Calculated properties

Compound; Symmetry; System; measured; Theory; Calculated smallest direct gap [eV]
Sn3Pb3S2Te4; Pm; -; -; HSE03; 0.231
potassium metatantalate; Pm-3m; -; smallest direct gap = 4.15 eV (295 K, spectroscopic ellipsometry); DD-PBE0; 4.294
ZnZrO3; Pnma; -; -; B3PW91; 5.162
C2H8ClNOGe; P-1; -; -; PBEsol+D3(BJ); 3.967
Zn2TiSe4; I-42m; -; -; HSE06; 2.425
Sr2IrH5; I4mm; -; -; LDA; 0.647
PdS2Br6; P-1; -; -; optB88-vdW; 0.895
barium aluminum tantalate; Fm-3m; -; -; vdW-DF3-opt1; 3.681
InGaAlSe3; Cm; -; -; HSE06+D3(BJ); 2.204
Zn2SnGeO6; R3; -; -; PBEsol; 1.434
K2PdHg2Cl8; C2/m; -; -; vdW-DF3-opt2; 1.788
stannite Cu2HgSiTe4; I-42m; [100] axis strained uniaxially by +2%; -; r2SCAN; 0.242